DFT results

Crystal & Symmetry & System & Functional & Cell volume per atom [Å3/atom] & experimental value \\
\hline
ZrRh5 & Cmmm & - & r2SCAN & 14.8 & - \\
Be2STe & I-42d, #122 & - & HSE06 & 18.0 & - \\
TiZrTaSe6 & P3m1, #156 & -3% biaxial strain parallel to (0001) & r²SCAN+rVV10 & 22.1 & - \\
SrV2O5 & Pmmn, #59 & - & HISS & 13.3 & - \\
NbPt8 & I4/mmm, #139 & - & PET-OMat-S (machine-learned potential) & 15.7 & - \\
TiNi2Zn & P4/mmm & - & HSEsol & 12.2 & - \\
C2H6IBi & Pbca, #61 & - & rVV10 & 15.0 & - \\
CrN & P63/mmc & - & PBEsol & 7.8 & CrN (Fm-3m): volume = 8.92 Å³/atom (diffraction) \\
TaV4W5 & P4/mmm, #123 & - & optPBE-vdW & 15.2 & - \\
Ni2AuAl5 & P2, #3 & - & SevenNet-l3i5 (machine-learned potential) & 14.2 & - \\
ZrNbCN & Pmma, #51 & +1% biaxial strain parallel to (001) & SevenNet-0 (machine-learned potential) & 12.0 & - \\
BaCaPb & Pnma & - & PBEsol & 37.6 & - \\
BaSi7P10 & P1 & +1.6% biaxial strain in the (001) plane & HSE06 & 21.0 & - \\
SnO & Pmn21, #31 & -1% biaxial strain parallel to (100) & r²SCAN+rVV10 & 18.5 & unstrained SnO (P4/nmm): volume = 17.48 Å³/atom (diffraction) \\
Cu3VSe4 & I-42m, #121 & - & r2SCAN & 20.8 & - \\
Cs2TiF2I4 & C2/m, #12 & - & PBEsol & 37.4 & - \\